First-principles data

fluorite IrO2 (Fm-3m, #225) by DFT-LDA → volume 10 Å³ per atom [lab value: IrO2 (P42/mnm): volume 10.68 Å³/atom (diffraction)]
trigonal Te (P3121, #152), +1.5% biaxial strain parallel to (10-10) by revPBE+D3(BJ) → volume 31 Å³ per atom [lab value: unstrained Te (P3121): volume 33.99 Å³/atom (diffraction)]
wurtzite InN (P63mc), +1.5% biaxial strain in the (0001) plane, other dimensions held by MACE-MPA-0 (machine-learned potential) → energy relative to the unstrained cell 6.024 meV/atom, mean in-plane stress, positive in tension 3.836 GPa
Sc2InGa3N6 (Pm, #6), -0.75% biaxial strain parallel to (010) by DFT (PBEsol) → volume 10 Å³ per atom
LiInSeTe (P3m1) by MACE-MPA-0 (machine-learned potential) → volume 25 Å³ per atom
ScGaN2 (R-3m, #166) by DFT (PBEsol) → static permittivity 46
CdZnSi2O6 (R3, #146), +4.5% biaxial strain parallel to (0001) by DFT (PBEsol) (remark: doubtful) → hole mass (harmonic mean over directions) 2.547 m_e
Suzuki-type Li6MgCl8 by MACE-MPA-0 (machine-learned potential) → bulk modulus 32 GPa
SnCd4S4Se (I-4m2, #119) by DFT (PBE) → hole mass (harmonic mean over directions) 1.827 m_e
ZrPtGe2 (Pmn21), +3% shear strain between [010] and [100] by SCAN → density of states within about 0.2 eV of the Fermi level 0.390 states/eV per atom, energy relative to the unstrained cell 3.287 meV/atom, shear stress 1.996 GPa
In3B5N8 (Pmm2, #25) by r2SCAN meta-GGA (remark: doubtful: it includes the strain energy of another functional's geometry) → energy of formation -0.3 eV per atom
B20-type MnGe, +1.5% (001) biaxial strain, out-of-plane dimension fixed by DFT (PBE) → density of states within about 0.2 eV of the Fermi level 0.387 states/eV per atom, spin polarisation near the Fermi level -41.22 %, largest spin moment on one atom 2.372 μB [lab value: unstrained MnGe (B20 cubic, P213): ordered moment 1.83 μB (for Mn, 10 K, neutron powder diffraction)]
TaVO5 (Cm, #8), under uniaxial strain of +3% in the [100] direction by DFT (PBEsol) → volume 13 Å³ per atom [lab value: unstrained TaVO5 (Pnma): volume 16.19 Å³/atom (diffraction)]
Ga4C (Pm-3m) by DFT (PBE) (remark: without LO-TO splitting) → top optical phonon 299 cm⁻¹
B2 TiZn by MACE-MPA-0 (machine-learned potential) → bulk modulus 107 GPa
Al5InWO12 (P1, #1), +1% (001) biaxial strain, out-of-plane dimension fixed by DFT (PBE) → mean distance to the nearest neighbour 1.906 Å, shortest distance from Al to its first shell of neighbours 1.846 Å, longest distance from Al to its first shell of neighbours 2.134 Å
ScSbSTe2 (R3m, #160) by optB88-vdW → energy of formation -0.9 eV per atom
Ag2In2SSe3 (C2), -2.25% uniaxial strain along [100] by DFT (PBE) → energy relative to the unstrained cell 1.344 meV/atom, uniaxial stress, positive in tension -0.643 GPa
BaSrRu2O6 (Imm2, #44), +2% biaxial strain parallel to (001) by WC → density of states within about 0.2 eV of the Fermi level 0.501 states/eV per atom, spin polarisation near the Fermi level -10.56 %, largest spin moment on one atom 1.086 μB
cubic CaTiO3 by HSE06 hybrid DFT → calculated smallest direct gap 3.828 eV [lab value: CaTiO3 (orthorhombic perovskite, Pnma): smallest direct gap 3.5 eV (Gamma-Gamma, approximate)]
Co3Fe (C2/m) by EAM (force field) (remark: without LO-TO splitting) → top optical phonon 307 cm⁻¹
Mg2Zn2SeTe3 (Fmm2, #42) by PET-OMAD-S (machine-learned potential) (remark: without LO-TO splitting) → top optical phonon 279 cm⁻¹
Zn2GeSiN4 (P21, #4) by DFT (PBEsol) → volume 11 Å³ per atom
HfNbSi4 (Amm2, #38) by DFT (PBEsol) → density of states within about 0.2 eV of the Fermi level 0.440 states/eV per atom